DFT results

Calculations on V6As5P [P-62m, #189] (under 6 GPa pressure) with DFT (PBEsol) yield a mean atomic volume of 14 Å3/atom. With DFT (LDA), we obtain for ordered Sn0.5Ge0.5O2 [Cmmm, #65] a mean atomic volume of 11 Å3/atom. With DFT (PBE), we obtain for K2TaNbO6 [P4/mmm] (+2.4% uniaxial strain along [001]) a mean atomic volume of 13 Å3/atom. Calculations on TaWSe4 [P-6m2] (+3% biaxial strain in the (0001) plane) with rev-vdW-DF2 yield a mean atomic volume of 22 Å3/atom. Calculations on MgZnTe2 [P-4m2] with PBE+D3(BJ) yield a mean atomic volume of 31 Å3/atom. Calculations on TiNb5W2C4 [Pm, #6] (uniaxial strain ε = +0.8% along [001]) with PET-MAD-S 1.6 (machine-learned potential) yield a mean atomic volume of 14 Å3/atom. In experiments on unstrained Cu2ZnSnSe4 (I-42m), the volume is 22.93 Å³/atom (diffraction). Calculations on kesterite Cu2ZnSnSe4 (ε_biax = +1% in the (001) plane) with DFT (PBEsol) yield a mean atomic volume of 23 Å3/atom. With PBE+D3(BJ), we obtain for In2Sb2SeTe5 [Cm] a mean atomic volume of 30 Å3/atom. Calculations on kagome LuMn6Sn6 [P6/mmm, #191] (ferromagnetic) with DFT (PBE) yield a mean atomic volume of 18 Å3/atom. Calculations on Sc2PbSi [Pmn21, #31] with PET-OMat-S (machine-learned potential) yield a mean atomic volume of 22 Å3/atom. When Sc2Si2O7 (C2/m) is measured, the volume is 11.47 Å³/atom (diffraction). With SevenNet-l3i5 (machine-learned potential), we obtain for thortveitite (Sc2Si2O7) a mean atomic volume of 12 Å3/atom. Calculations on Fe4CoNi3 [I4/mmm, #139] (uniaxial strain ε = +1.5% along [001]) with DFT (PBEsol) yield a mean atomic volume of 11 Å3/atom. In experiments on CaCu2Si2 (I4/mmm), the volume is 16.32 Å³/atom (diffraction). With DFT (PBEsol), we obtain for CaCu2Si2 [I4/mmm] a mean atomic volume of 16 Å3/atom. As measured, PbS (Fm-3m) has a volume of 25.98 Å³/atom (200 K, diffraction). Calculations on PbS [P63mc] with DFT (LDA) yield a mean atomic volume of 30 Å3/atom. Calculations on Mg3SeTe2 [I-4m2, #119] with DFT (LDA) yield a mean atomic volume of 30 Å3/atom. Calculations on Ta2TiC2Si [I4mm] with MACE-MPA-0 (machine-learned potential) yield a mean atomic volume of 14 Å3/atom. In the lab, NaIn (Fd-3m) shows a volume of 24.63 Å³/atom (diffraction). Calculations on NaIn [C2/m, #12] with MACE-MPA-0 (machine-learned potential) yield a mean atomic volume of 28 Å3/atom. With PET-OMat-S (machine-learned potential), we obtain for L11 PtPd a mean atomic volume of 15 Å3/atom. With DFT (PBE), we obtain for VCoNiSi6 [I4mm, #107] (ε_biax = +3% in the (001) plane) a mean atomic volume of 14 Å3/atom. Calculations on LaCoPS [P4/nmm, #129] with MACE-MPA-0 (machine-learned potential) yield a mean atomic volume of 18 Å3/atom. Calculations on In2SSe2 [P3m1, #156] (under 6 GPa pressure) with MACE-MPA-0+D3(BJ) (machine-learned potential) yield a mean atomic volume of 22 Å3/atom. With PBEsol+D3(BJ), we obtain for ordered HfSe0.75S1.25 [Cm, #8] (Cm ordered phase, 58% dissimilar pairs) a mean atomic volume of 21 Å3/atom. With DFT (PBEsol), we obtain for ordered PdIn0.5Al1.5 [Fmm2, #42] a mean atomic volume of 17 Å3/atom. With PET-OMat-S (machine-learned potential), we obtain for ordered Si0.5Ge0.5 [P-6m2, #187] (uniaxial strain ε = -0.8% along [11-20]) a mean atomic volume of 22 Å3/atom. With DFT (PBEsol), we obtain for ordered Ta0.25Nb0.75N [Pmm2, #25] a mean atomic volume of 11 Å3/atom. With PET-OMAD-S (machine-learned potential), we obtain for TaVP2 [C2] (+0.5% biaxial strain in the (001) plane) a mean atomic volume of 14 Å3/atom. Calculations on Ti4V3Mn5 [Amm2, #38] with DFT (PBE) yield a mean atomic volume of 13 Å3/atom. Calculations on MgSiAs2 [R-3m, #166] with DFT (PBE) yield a mean atomic volume of 19 Å3/atom. Calculations on TaNb3C4 [Cmmm] with MACE-MPA-0 (machine-learned potential) yield a mean atomic volume of 11 Å3/atom. With PET-MAD-S 1.6+D3(BJ) (machine-learned potential), we obtain for Al7N2P3As2 [Cm, #8] (under 1.5 GPa pressure) a mean atomic volume of 17 Å3/atom. Calculations on In4GaAlP6 [Pm, #6] (uniaxial strain ε = -3% along [100]) with PET-MAD-S 1.6 (machine-learned potential) yield a mean atomic volume of 23 Å3/atom. Experiment gives unstrained InSb (F-43m) a volume of 34.12 Å³/atom (diffraction). Calculations on InSb [Immm, #71] (ε_biax = -0.5% in the (100) plane) with PET-OMAD-S (machine-learned potential) yield a mean atomic volume of 26 Å3/atom.